Calculations on Bi2Mg3 in P-3m1 (using the Mg3Sb2 cell parameters) with r2SCAN meta-GGA yield a calculated smallest direct gap of 0.678 eV. With DFT (PBE), we obtain for Cr4AlCuS8 in F-43m (+1% (111) biaxial strain, out-of-plane dimension fixed) a largest spin moment on one atom of 2.915 μB, an energy relative to the unstrained cell of 2.085 meV/atom and a mean in-plane stress, positive in tension of 2.055 GPa. Experimentally, unstrained Cr4AlCuS8 (F-43m) has an ordered moment of 2.2 μB (for Cr, 2 K, powder neutron diffraction). Calculations on In2CdGeO6 in P-6m2 with optB88-vdW (remark: doubtful: it includes the strain energy of another functional's geometry) yield an energy of formation of -1.5 eV per atom. With r2SCAN+D3(BJ), we obtain for ReMoS4 in R3m (6 GPa) a change in volume of -9.730 %. Calculations on Cd3ZnSe4 in Pm (at 4 GPa) with DFT (PBEsol) yield a longest distance from Zn to its first shell of neighbours of 2.436 Å and a change in volume of -6.154 %. With MACE-MPA-0 (machine-learned potential), we obtain for CaAl2HfO6 in P4/mmm a bulk modulus of 190 GPa. Calculations on VN in P-6m2 (on the lattice of WN) with DFT (PBE) (remark: doubtful) yield a density of states within about 0.2 eV of the Fermi level of 0.141 states/eV per atom. Calculations on ordered Sc0.75Ga0.25N in Fmmm with DFT (PBEsol) yield an energy relative to the Pmmm order of 6.320 meV/atom. Calculations on L12 Fe3Al in Pm-3m (spins ferromagnetic) with DFT (PBEsol) yield an energy of formation of -0.2 eV per atom. Experiment gives Fe3Al (Fm-3m) a formation enthalpy of -78 kJ/mol (assessed experimental data). With MACE-MPA-0 (machine-learned potential), we obtain for rock salt RbBr in Fm-3m a volume of 43 Å³ per atom. Experimentally, RbBr (Fm-3m) has a volume of 40.65 Å³/atom (diffraction). Calculations on ZrRuSiN in R3m with DFT-LDA yield a density of 7.118 g/cm³, a mean distance to the nearest neighbour of 2.212 Å, a lattice constant a of 3.463 Å, a lattice constant c of 15.80 Å and a mean distance from the Ru site to its 3 nearest neighbours of 2.294 Å. Calculations on an ultrathin sheet of Sb2Ge3O9 (in-plane uniaxial ε = +1.5%, ⊥ shortest lattice translation) with PBE0@PBE yield a calculated smallest direct gap of 6.374 eV. Calculations on AgLi2 in P6/mmm with DFT (PBEsol) yield an elastic Debye temperature of 248.7 K. With PET-MAD-S 1.6 (machine-learned potential), we obtain for Lu3ScAg4 in Im-3m a bulk modulus of 72 GPa. Calculations on AgAu2Co in Pmm2 (+1% (001) biaxial strain) with DFT (PBE) yield a lattice constant a of 2.811 Å, a lattice constant b of 4.660 Å, a lattice constant c of 5.054 Å, a density of 14.06 g/cm³, a mean distance to the nearest neighbour of 2.811 Å and a shortest distance from Ag to its first shell of neighbours of 2.811 Å. Calculations on ordered Ge1.5Si1.5N4 in Pm with DFT (PBEsol) yield a lattice constant a of 7.825 Å, a lattice constant b of 2.995 Å, a lattice constant c of 7.832 Å, a density of 4.309 g/cm³, a mean distance to the nearest neighbour of 1.763 Å and a β of the conventional cell of 119.6 °.